Calculations on TaVO4 [Cmmm] with GGA-PBE yield a largest site-resolved magnetic moment of 1.45 μB, a magnetization of 0.34 T, a magnitude of the spin polarisation P at the Fermi energy of 97 % and an energy change from FM to the most stable non-FM ordering of 16 meV per magnetic atom.
Calculations on NiRhP [Pnma] with r²SCAN yield a density of 9.04 g/cm³, an E_hull (compound itself excluded from the hull) of 37 meV atom⁻¹, a crystal binding energy relative to isolated atoms of 5.16 eV/atom and an electronic density of states at the Fermi level N(EF) of 0.25 per eV per atom.
With r²SCAN, we obtain for Cs4Ag2F13 [P4/mmm] a density of 4.46 g/cm³, an E_hull (compound itself excluded from the hull) of 26 meV atom⁻¹ and a crystal binding energy relative to isolated atoms of 2.95 eV/atom.
Calculations on Mn2FeCl6 [P4_2/mnm] with r2SCAN+U+rVV10 yield a density of 3.19 g/cm³.
Calculations on CuNiF4 [I4_1md] with r2SCAN+U yield a largest site-resolved magnetic moment of 1.73 μB, a magnetization of 0.00 T and an energy change from FM to the most stable non-FM ordering of -22 meV per magnetic atom.
Calculations on MnGa4 [Im-3m] (double counting: fixed, kelvin: 600) with PBEsol+DMFT at 600 K with a fixed double counting yield a percentage of magnetic-ion-derived states at the poorer edge of the DMFT gap Eg, reported as 0 if Eg is zero or set by a wide band of 0.0 % and an average long-lived magnetic moment of the Mn atoms from DMFT of 0.7 μB.
Calculations on NaFe2Ge2 [I4/mmm] with GGA-PBE yield a magnetic moment of 0.64 μ_B/atom.
Calculations on NbVSe4 [P2/m] with r²SCAN yield a mean atomic volume of 22.7 Å3/atom.
With r²SCAN, we obtain for LuNi2IrB2 [Cmmm] a density of 12.16 g/cm³, a crystal binding energy relative to isolated atoms of 6.15 eV/atom and an electronic density of states at the Fermi level N(EF) of 0.39 per eV per atom.
With r2SCAN+rVV10, we obtain for Bi2S3 [Pnma] a density of 7.15 g/cm³, an E_hull (compound itself excluded from the hull) of 55 meV atom⁻¹ and a crystal binding energy relative to isolated atoms of 3.26 eV/atom. Experimentally, Bi2S3 (Pnma) has a density of 6.78 g/cm³ (bismuthinite) and a cohesive energy of 1393.7 kJ/mol, or 2.8889 eV per atom (298 K, enthalpy of atomisation at 298.15 K).
With r2SCANh, we obtain for Li5SbS [P4/mmm] a computed Eg (direct) of 2.19 eV, a computed band gap in the presence of spin-orbit coupling of 1.43 eV, a density of 2.68 g/cm³ and an E_hull (compound itself excluded from the hull) of 57 meV atom⁻¹.
Calculations on La8Te3I8 [R-3m] with r²SCAN yield a magnetic moment of 0.00 μ_B/atom.
Calculations on YbHfTa3Ge4 [P-1] (ISPIN = 1) with r²SCAN yield a density of 12.35 g/cm³, a crystal binding energy relative to isolated atoms of 5.92 eV/atom and an electronic density of states at the Fermi level N(EF) of 0.504 per eV per atom.
Calculations on SrMnSb2 [Pnma] with r2SCAN+rVV10 yield a computed VBM–CBM gap of 0.00 eV.
With an optimally tuned hybrid (PBE-based, with a spin-orbit correction), we obtain for Tl2HgZnF6 [R-3] a computed energy difference ΔEg between the smallest direct and fundamental band gaps using the optimally tuned (OT) hybrid of 0.00 eV.
Calculations on EuSO4 [I4_1/a] (transition: Curie) with r2SCAN fit to orders, mean field yield a MFA Curie temperature from a fit to different magnetic orderings of 15 K.
Calculations on CaCdSn [Pnma] with r2SCAN+rVV10 yield a density of 5.73 g/cm³, an E_hull (compound itself excluded from the hull) of 27 meV atom⁻¹, a crystal binding energy relative to isolated atoms of 2.92 eV/atom and an electronic density of states at the Fermi level N(EF) of 0.17 per eV per atom.
With r²SCAN, we obtain for K3NdIr2O9 [P6_3/mmc] an E_form of -1.67 eV/atom.
Calculations on Sr2ScVO6 [Fm-3m] with HSE yield a computed Eg (direct) of 2.75 eV.
Calculations on YMnCu [Imma] with r²SCAN yield a density of 6.24 g/cm³, a crystal binding energy relative to isolated atoms of 3.87 eV/atom and an electronic density of states at the Fermi level N(EF) of 0.617 per eV per atom.
Calculations on CsNaMn2As2 [P4/nmm] with r²SCAN yield a density of 4.59 g/cm³, an E_hull (compound itself excluded from the hull) of 8 meV atom⁻¹ and a crystal binding energy relative to isolated atoms of 2.99 eV/atom.
Calculations on Sr5In3 [I4/mcm] with GGA-PBE yield an E_form of -0.35 eV/atom.
With r2SCAN+rVV10, we obtain for Mn2TiO6 [P1] a density of 4.87 g/cm³, an E_hull (compound itself excluded from the hull) of 65 meV atom⁻¹ and a crystal binding energy relative to isolated atoms of 5.66 eV/atom.
Calculations on L12 VPt3 with GGA-PBE yield a magnetic moment of 0.32 μ_B/atom. As measured, it has a saturation moment per atom of 0.025 μB (4.2 K, high-field magnetization to 150 kOe).